According to HSE06 hybrid DFT, CsSO3F (Ima2) has a volume of 20 Å³/atom.
At the HSE06 hybrid DFT level, Na2CdSe2 (Cc) shows a volume of 26 Å³/atom.
According to r2SCAN meta-GGA, SiNF (P2₁3, no. 198) has a volume of 10 Å³/atom.
According to r²SCAN+U, RbMn3O6 (C2/m) has a volume of 15 Å³/atom.
At the GGA-PBE level, RbScSe2 (R-3m) shows a volume of 28 Å³/atom.
At the r²SCAN+U level, KMnVO₄ (P3̄, no. 147) shows a volume of 16 Å³/atom. As measured, KMnVO4 (P21/c) has a volume of 14.10 Å³/atom (293 K, diffraction).
At the GGA-PBE level, NiH (nickel hydride) (Pm3̄m, no. 221) shows a volume of 7 Å³/atom.
At the r2SCAN meta-GGA level, TiTaMo (I4mm) shows a volume of 17 Å³/atom.
According to r2SCAN meta-GGA, LaGdAu (Pnma, no. 62) has a volume of 29 Å³/atom.
According to GGA-PBE, Be(HF₂)F (I2₁2₁2₁, no. 24) has a volume of 15 Å³/atom.
According to r2SCAN meta-GGA, Ca₄Ag₄Cd (I4/mmm, no. 139) has a volume of 27 Å³/atom.
According to rev-vdW-DF2, Au₂ICl (I4₁md, no. 109) has a volume of 30 Å³/atom.